Benchmark for K4SnO4 (P-1)

### Volume
| source | value | notes |
|---|---|---|
| MACE-MPA-0 (machine-learned potential) | 21.17 Å³/atom | calculated |
| r²SCAN | 20.02 Å³/atom | calculated |
| GGA-PBEsol | 19.93 Å³/atom | calculated |
| GGA-PBE | 20.97 Å³/atom | calculated |
| r2SCAN+rVV10 | 19.61 Å³/atom | calculated |
| expt. | 19.83 Å³/atom | diffraction |

### Density
| source | value | notes |
|---|---|---|
| r²SCAN | 3.13 g/cm³ | calculated |
| GGA-PBE | 2.98 g/cm³ | calculated |
| r2SCAN+rVV10 | 3.19 g/cm³ | calculated |
| GGA-PBEsol | 3.14 g/cm³ | calculated |
| expt. | 3.12 g/cm³ | - |